Computed values

[DFT (PBEsol)] BiCaF6 (space group P42/m): density = 5.47 g/cm³, states at Fermi level = 0.29 per eV per atom
[HSE06 hybrid DFT] Bi2CsBS5 (space group P21/m): calculated least direct gap = 2.55 eV
[r2SCAN+U] V2O5 (space group C2/m): volume = 13.1 Å³/atom; vs measured: V2O5 (Pmmn): volume 12.91 Å³/atom (diffraction)
[HSEsol] MgCuAcS3 (space group P21/m): volume = 20.7 Å³/atom
[r2SCAN meta-GGA] WNaN2 (space group I-42d), spin-unpolarized: bulk modulus = 70 GPa
[r2SCAN+U] Fe3NiLi2F12 (space group P321): formation energy = -2.69 eV/atom
[PBE0 with 50% exact exchange] MnF2 (space group P-3m1), share: 50: band gap by PBE0 with 50% exact exchange = 8.35 eV; vs measured: MnF2 (phase not stated): band gap 9.9 eV (polymorph uncertain)
[r2SCAN+rVV10] AgKC2 (space group P4/mmm): volume = 23.3 Å³/atom
[r2SCAN+rVV10] CsSi2O3N (space group Imma): density = 3.89 g/cm³, energy above competing phases = -21 meV/atom, cohesive energy = 5.87 eV/atom
[r2SCAN meta-GGA] PtLi2H4 (space group P4/mmm): density of H s states at the Fermi level = 0.011 per eV per atom of any kind
[r2SCAN+U] Sc3Mn2Li3O8 (space group P3m1): largest atomic moment = 3.93 μB, magnetisation = 0.00 T, lead of parallel spins over the best other order = -201 meV per magnetic atom
[r2SCAN meta-GGA] Ir13Ta3P2 (space group P4/mmm): formation energy = -0.66 eV/atom